HSEsol predicts that cubic ZrSnF6 (Fm-3m) has a cell volume per atom of 21 A^3/atom. In experiments on ZrSnF6 (P2/c), the volume is 13.83 Å³/atom (295 K, diffraction).
DD-r2SCANH with spin-orbit coupling gives rhombohedral Ba2NCl (R-3m) a DD-r²SCANH Eg(min. direct) − Eg(fundamental) of 0.00 eV.
PBEsol predicts that MgHfIr2 (Fm-3m) has a cell volume per atom of 16 A^3/atom.
the study of adsorption in HSE06 (starting from r2SCAN's structures) predicts that the (0001) surface of trigonal Na3MoCl6 (sodium hexachloromolybdate(III)) (P-31c) has a CO adsorption energy (HSE06) of -0.14 eV.
r2SCAN predicts that orthorhombic Y2Ir3Al5 (Ibam) has a volumetric mass density of 8.29 g/cm^3, a ΔE vs. competing phases of 42 meV/atom, an atomization energy per atom of 5.70 eV per atom and a total density of states (TDOS) at EF of 0.42 per eV per atom.
r2SCAN gives the (010) surface of orthorhombic Tb2Co2In (Cmmm) (remark: on the Tb side of (010), next to Co and Tb) a r2SCAN final-state (FS) energy of H2 split into neighbouring adsorbates of -1.68 eV.
r2SCAN gives the neutral V_{O} defect in trigonal SrZrTeO6 (P312) a total magnetic moment change ΔM upon vacancy formation of 0.00 μB.
r2SCAN predicts that cubic BaW31 (Fm-3m) has a volumetric mass density of 18.73 g/cm^3, a ΔE vs. competing phases of 238 meV/atom, an atomization energy per atom of 7.54 eV per atom and a total density of states (TDOS) at EF of 0.39 per eV per atom.
r2SCAN gives cubic W2Co21B6 (Fm-3m) a minimum anti-site pair energy of 1.09 eV.
r2SCAN gives rhombohedral Y3MoO6 (R-3) a volumetric mass density of 5.39 g/cm^3, a ΔE vs. competing phases of 90 meV/atom and an atomization energy per atom of 6.84 eV per atom.
r2SCAN predicts that the (001) surface of monoclinic Sr2GdMoO6 (P21/c) has a surface energy σ of 1.0 J/m2.
vdW-DF-cx gives Sr2Bi2Te5 (P-3m1) a volumetric mass density of 6.47 g/cm^3 and a ΔE vs. competing phases of 34 meV/atom.
the study of a defect (r2SCAN, along one configuration coordinate) gives Co on Si's site in Cu2ZnSiTe2Se2 (C2) a FWHM of the defect emission band at 300 K of 0.12 eV.
r2SCANh predicts that rhombohedral AgIrS2 (R-3m) has a calculated band gap of 1.7 eV.
PBEsol predicts that hexagonal ZrNbNi6 (P-6m2) has a volumetric mass density of 9.10 g/cm^3, a ΔE vs. competing phases of 12 meV/atom and a total density of states (TDOS) at EF of 0.61 per eV per atom.
r2SCAN gives orthorhombic Ca5Al2Si2N8 (Pbcn) a B0 of 137 GPa.
r2SCAN gives NbCrSi (P-62m) an E_f of -0.5 eV per atom.
r2SCAN predicts that the (211) surface of orthorhombic ErPd2Ge (Pnma) has a surface energy σ of 1.4 J/m2.
band alignment (HSE06, as a correction to r2SCAN+rVV10) predicts that the (110) surface of pyrochlore Bi2Sn2O7 (Fd-3m) (remark: the crystal distorts in a learned potential) has a height of the HSE06 conduction band edge above the water reduction level at pH 7 of 0.99 eV, a VBM offset below the O₂/H₂O redox level at pH 7 (HSE06) of 1.62 eV and a lower of the HER and OER driving forces at pH 7 for the most stable facet (HSE06) of 0.99 eV.
rev-vdW-DF2 gives Ge3As2P (C2/m) an E_f of 0.0 eV per atom.
r2SCAN predicts that orthorhombic W15CoRu48 (Fmm2) (remark: the magnetic order is undecided) has a total magnetic moment per atom of 0.0 μB per atom.
G0W0 from r2SCAN (with r2SCAN's spin-orbit coupling added) gives olivine-type sodium tetrachlorozincate a calculated minimum direct band gap (G0W0+SOC) of 7.97 eV and a calculated difference between the direct and fundamental band gaps (G0W0+SOC) of 0.00 eV.
r2SCAN gives tetragonal Hf2Zn (I4/mmm) a cell volume per atom of 20 A^3/atom.
r2SCAN predicts that the (010) surface of monoclinic InNbO4 (indium niobate) (P2/c) has an ionization potential of 7.3 eV.